## tetragonal MnS2 (I-42d)
r2SCAN+rVV10 results
E_form: -0.4 eV per atom
experiment: MnS2 (hauerite, Pa-3): formation enthalpy -223.8 kJ/mol, or -0.7732 eV/atom (298 K)

## Rb4SiCl3 (I-43m)
diffusion Monte Carlo on cohesion (with LDA's fixed nodes) results
E_coh (DMC): 3.21 eV per atom

## tetragonal Mn3VTiZr (P4mm)
r²SCAN results
volume: 16 Å^3/atom

## Nb3Mn3AlSi2 (P-62m)
r²SCAN results
volume: 15 Å^3/atom

## orthorhombic FeNdO3 (Pnma)
r²SCAN results
E_form: -2.7 eV per atom
experiment: formation enthalpy -1362 kJ/mol, or -2.824 eV/atom (298.15 K)

## monoclinic Sc3Se3S (P21/m)
r2SCAN+rVV10 results
volume: 22 Å^3/atom

## MoSi (Pm-3m), (211) surface
r²SCAN results
E_vac − EF: 4.2 eV

## MoN2 (P-6m2)
diffusion Monte Carlo on cohesion (with LDA's fixed nodes) results
E_coh (DMC): 5.38 eV per atom